First-principles data

Task: estimate the r2SCAN result for Ba3Sc4O9 (R-3m).
Answer: net spin moment 0.0 μB per atom

Task: estimate the DD-RSH-CAM with spin-orbit coupling result for ordered LiBr0.25Cl0.75 (Pm-3m).
Answer: calculated band gap Eg 9.0 eV

As measured, CsCdBr3 (P63/mmc) has a formation enthalpy of -743 kJ/mol, or -1.54 eV/atom (powder, 298.1 K, solution calorimetry).
Q: What does HSE06+D3 give for CsCdBr3 (P63/mmc)?
A: The ΔEf is -1.4 eV per atom.

Task: estimate the r2SCAN result for Sr2BeSi2O7 (P-42_1m).
Answer: ρ_calc 3.90 g/cm³, energy above the lowest-energy combination of other phases 2 meV per atom and cohesion energy 6.27 eV per atom

Q: What does r2SCAN give for the (11-22) surface of ScTi10As12 (P31m)?
A: The surface energy σ is 1.1 J/m².

Task: estimate the r2SCAN+rVV10 result for Rh2TlP2 (I4/mmm).
Answer: net spin moment 0.0 μB per atom

Q: What does r2SCAN give for YbRhGe (Pnma)?
A: The net spin moment is 0.0 μB per atom.

Q: What does r2SCAN give for LiSrSF (P4/nmm)?
A: The ΔEf is -2.8 eV per atom.

Q: What does r2SCAN give for CaYPd6 (Pmma)?
A: The V/N is 17 Å³/atom.

Q: What does r2SCAN give for Cs20K6Si6O25 (P1)?
A: The ρ_calc is 4.05 g/cm³, the energy above the lowest-energy combination of other phases is 36 meV per atom and the cohesion energy is 4.13 eV per atom.

Task: estimate the B3LYP-D3(BJ) energies with OrbMol vibrations in transition-state theory result for SiMe3(NHtBu), 150 °C.
Answer: common logarithm of the selectivity for the oxide surface 10.9

Q: What does r2SCAN give for SmNiBi2 (I4/mmm)?
A: The ΔEf is -0.5 eV per atom.